Simulation summary

hybrid DFT (HSE06) gives Ga$_6$P$_2$AsSb$_3$ (P3m1) a theoretical minimum direct band gap of 0.282 eV.

DFT (PBEsol) predicts that Cd$_2$SnSe$_3$S (Cm) has a theoretical band gap of 1.01 eV.

DFT (PBEsol) predicts that NiMo$_2$Si$_2$ (C2/m) (+1% uniaxial strain along [001]) has a theoretical band gap of 0.00 eV.

PET-OMAD-S (machine-learned potential) gives Ba$_2$CaS$_3$ (P$\bar{3}$m1) a bulk elastic modulus of 48 GPa.

DFT-LDA gives C$_{34}$H$_{54}$Se$_2$ (P$\bar{1}$) a theoretical band gap of 2.59 eV.

DFT (r2SCAN) predicts that Mg$_8$TiSi$_3$Se$_{16}$ (Pm) has a ρ$_{calc}$ of 4.000 g cm⁻³, a mean NN distance of 2.416 Å, a unit cell dimension a of 6.273 Å, a b-axis lattice constant of 7.837 Å, a lattice constant c of 13.43 Å and a conventional unit cell angle β of 90.06 degrees.

r2SCAN+D3(BJ) predicts that 2H-WS2 (P63/mmc) (+2.4% shear strain between [11-20] and [1-100]) (remark: doubtful) has an average electron effective mass of 0.54 mₑ.

DFT (r2SCAN) gives trirutile-type MgBi$_2$O$_6$ (+2% biaxial strain in the (001) plane) a R at 589 nm of 20.04 %, an index of refraction at 589 nm of 2.507 and an index of refraction at 193 nm of 1.796.

hybrid DFT (HSE06) predicts that Cs2Cu2Cd2Se3S (Cm) (+0.75% uniaxial strain along [100]) has a unit cell dimension a of 14.77 Å, a b-axis lattice constant of 6.764 Å, a lattice constant c of 6.074 Å, a ρ$_{calc}$ of 4.853 g cm⁻³, a mean NN distance of 2.588 Å and a minimum first-shell distance around Cd of 2.590 Å.

DFT (PBEsol) predicts that SrMg$_2$Hg$_6$ (Immm) (+3.6% biaxial strain in the (001) plane, other dimensions held) (remark: doubtful) has a strain energy of 15.63 meV atom⁻¹.

MACE-MPA-0 (machine-learned potential) gives YbZn$_2$P$_2$ (P$\bar{3}$m1) a Hill-averaged shear modulus G$_H$ of 43.06 GPa, a modulus of elasticity (Hill average) of 109.2 GPa, an elastic stiffness c11 of 147.6 GPa, an elastic stiffness c12 of 53.77 GPa, an elastic stiffness c13 of 41.07 GPa and an elastic stiffness c33 of 140.5 GPa.

vdW-DF-cx predicts that Co$_6$Pd$_2$Sn$_3$Sb (Pmm2) has a theoretical band gap of 0.00 eV.

DFT-LDA predicts that CoPt$_7$ (Fm$\bar{3}$m) has a bulk elastic modulus of 297 GPa.

DFT (PBEsol) predicts that TiAg$_2$Al (Fm$\bar{3}$m) has a lowest optical phonon frequency at Γ (imaginary shown as negative) of 114.0 cm^-1.

PET-OMat-S (machine-learned potential) predicts that NbSi$_2$ (P6/mmm) has a ΔE$_f$ of -0.06 eV atom⁻¹. In the lab, NbSi2 (P6222) shows a formation enthalpy of -161.1 kJ/mol (powder, 298 K, direct synthesis calorimetry).

DFT (PBEsol) predicts that Ti$_3$Te$_2$Se (R32) (remark: without LO-TO splitting) has a top zone-centre optical mode of 294 cm^-1.

hybrid DFT (HSE06) predicts that PbGe$_2$F$_6$ (C2/m) has a theoretical minimum direct band gap of 4.647 eV.

HSE06+D3 predicts that C$_{13}$H$_{12}$N$_2$O$_2$ (P$\bar{1}$) (+2.4% biaxial strain in the (001) plane) has an ε$_⊥$ (normal to the (001) plane) of -2.228 %.

DFT (r2SCAN) gives Fe$_8$Ag (I4/mmm) (-3.6% biaxial strain in the (001) plane, other dimensions held) a net spin moment of 2.32 μB/atom.

vdW-DF3-opt2 predicts that AsSeBr (P3m1) has a cell volume per atom of 25.6 A^3/atom.

DFT (PBEsol) gives Nb$_6$AgHg$_3$ (Amm2) a ΔE$_f$ of 0.06 eV atom⁻¹.

DFT (r2SCAN) predicts that B$_3$Al$_5$As$_3$Sb$_5$ (R3m) has a ΔE$_f$ of 0.02 eV atom⁻¹.

DD-RSH-CAM gives C5H5Cl3GaN (P21/c) a theoretical band gap of 6.94 eV.

HSEsol gives Ca$_2$ScBiO$_6$ (R$\bar{3}$) a theoretical band gap of 3.96 eV.

LAK gives ordered NiGe$_{0.5}$Si$_{0.5}$ (Pmc2$_1$) (remark: doubtful: it includes the strain energy of another functional's geometry) a ΔE$_f$ of -0.21 eV atom⁻¹.

DFT (PBEsol) predicts that CdAl$_7$ (Fm$\bar{3}$m) has a cell volume per atom of 17.0 A^3/atom.

HSE06+D3(BJ) predicts that C$_8$H$_8$N$_2$O$_2$ (C2/c) (at 4.5 GPa) has a lowest optical phonon frequency at Γ (imaginary shown as negative) of 97.17 cm^-1.

DFT-LDA predicts that GeF$_4$ (C2/c) (remark: doubtful: it includes the strain energy of another functional's geometry) has a ΔE$_f$ of -2.46 eV atom⁻¹.

WC gives Cs$_2$GeClBr$_3$ (Immm) (-2% biaxial strain in the (001) plane) a theoretical band gap of 1.22 eV.

rVV10 gives CH$_7$P$_7$O$_4$ (Pc) (at 3 GPa) (remark: doubtful) a hole eff. mass (directional harmonic avg.) of 1.217 mₑ.

SevenNet-l3i5 (machine-learned potential) gives PuAsTe (P4/nmm) (remark: doubtful: it relaxed to a cell whose proportions differ from the given one's by over 8%) a bulk elastic modulus of 69 GPa.

DFT (PBEsol) gives Ga$_2$AlN$_2$Sb (Imm2) a ΔE$_f$ of -0.29 eV atom⁻¹.